Simulation summary

| Compound | Space group | System | Method | Remark | top zone-centre optical mode [cm⁻¹] | expt. |
|---|---|---|---|---|---|---|
| SrMg2Ti2O7 | Imm2 | - | PBEsol | without LO-TO splitting | 774 | - |
| Ga3B2P5 | No. 160 | - | PBEsol | without LO-TO splitting | 750 | - |
| K2BaSnI6 | No. 146 | uniaxially strained by +1.6% along [11-20], zero transverse strain | PBEsol | without LO-TO splitting | 107 | - |
| Ag2GeS2Te | No. 36 | - | r2SCAN | without LO-TO splitting | 393 | - |
| Zn6S2TeSe3 | P1 | +0.75% uniaxial strain along [001] | PBEsol | without LO-TO splitting | 309 | - |
| ordered Ta2Mo0.5W2.5 | No. 123 | - | PBEsol | without LO-TO splitting | 254 | - |
| RbIrSe2 | R-3m | - | r2SCAN | without LO-TO splitting | 214 | - |
| KAsF6 | No. 148 | uniaxially strained by -3% along [0001] | r2SCAN | without LO-TO splitting | 680 | unstrained KAsF6 (R-3): highest zone-centre phonon = 703 cm⁻¹ (powder, infrared absorption) |
| BaZnGe | No. 194 | (0001)-plane biaxial strain: +2.4% | r2SCAN | without LO-TO splitting | 171 | - |
| LuMoN3 | Cmcm | - | r2SCAN | without LO-TO splitting | 936 | - |
| MgBeGe2P4 | No. 82 | in the unit cell of MgBeSn2P4 | PBEsol | without LO-TO splitting | 436 | - |
| As4Se3 | R-3m | - | vdW-DF-cx | without LO-TO splitting | 267 | - |
| cooperite (PtS) | - | under +1.5% shear between [110] and [001] | r2SCAN | without LO-TO splitting | 472 | - |
| MgNiCuZn | F-43m | at 10 GPa | LDA | without LO-TO splitting | 372 | - |
| Hf2InB2 | No. 65 | - | HSE06 | without LO-TO splitting | 969 | - |
| BaRh2As | R-3m | - | MACE-MPA-0 (machine-learned potential) | without LO-TO splitting | 217 | - |